DFT results

formula & space group & system & functional & remark & calculated VBM–CBM gap [eV] & lab value \\
\hline
MoMnCu6 & P-6m2 & - & HSE06 & not the ground state & 0.00 & - \\
K$_{2}$CuAuCl$_{6}$ & I4/mmm, No. 139 & - & PBEsol+DMFT & - & 1.17 & - \\
Mg$_{9}$Te$_{2}$SeC$_{9}$ & P$\bar{6}$2m, No. 189 & - & PBEsol & - & 0.00 & - \\
Pd$_{4}$PtSe & C2/m, No. 12 & - & HSE06 & - & 0.00 & - \\
YbFe$_{2}$Ge$_{2}$ & I4/mmm, No. 139 & ferromagnetic (110) planes stacked antiferromagnetically & HSE06 & - & 0.00 & YbFe2Ge2 (I4/mmm): band gap = 0 eV (a metal, no gap) \\
Ta$_{2}$WO$_{8}$ & P1, No. 1 & in the V$_{2}$WO$_{8}$ lattice & WC & - & 0.40 & - \\
ordered Ge$_{0.125}$Si$_{0.875}$ & R$\bar{3}$m, No. 166 & - & vdW-DF2 & - & 0.56 & - \\
C$_{16}$H$_{4}$F$_{6}$P$_{2}$Se$_{2}$ & P$\bar{1}$, No. 2 & under 6 GPa & HSE12 & - & 1.56 & - \\
RuCoNi2 & Imm2 & +1.5% uniaxial strain along [001] & r2SCAN & - & 0.00 & - \\
FeB-type titanium monosilicide & Pnma, No. 62 & under +4.5% shear between [001] and [010] & PBEsol & - & 0.00 & unstrained TiSi (Pnma): band gap = 0 eV (metallic, no gap) \\
Y$_{4}$Pt$_{3}$Ga & Pmm2, No. 25 & - & HISS+SOC & - & 0.00 & - \\
V3W3RhGa & R3 & - & r2SCAN & - & 0.00 & - \\